ThCo2H2 [P6/mmm]
functional: PBEsol
lowest optical-branch frequency at the BZ center (negative for an imaginary mode): 130.3 1/cm

Fe3Si [Fm-3m]
functional: r2SCAN
density of states within about 0.2 eV of the Fermi energy: 0.665 states/eV per atom
average Fermi velocity: 4.243 10⁵ m/s
spin polarisation near the Fermi level: -29.23 %
largest single-site spin moment (m$_{max}$): 2.607 μB
lab value: ordered moment = 1.35 μB (DO3 ordered, for Fe, polarized neutron diffraction)

lanthanum yttrium oxide [P3m1, no. 156]
functional: rSCAN
theoretical energy gap: 4.46 eV

NbWSe$_4$ (niobium tungsten selenide) [P$\bar{6}$m2, no. 187]
functional: LDA
density of states within about 0.2 eV of the Fermi energy: 0.465 states/eV per atom

Ga$_2$TeS [Ima2, no. 46]
functional: HSE06@PBE
theoretical minimum vertical band gap: 0.473 eV

Ti$_2$VCN$_2$ [C2/m, no. 12], C2/m ordered phase
functional: PBEsol
E$_{form}$: -1.42 eV per atom

InGaSe2, sheet, +1% biaxial strain in its plane
functional: PBEsol
theoretical minimum vertical band gap: 1.672 eV

TaNbAsP [Pmm2, no. 25], -0.75% (001) biaxial strain
functional: PBE
volume: 16.7 Å³/atom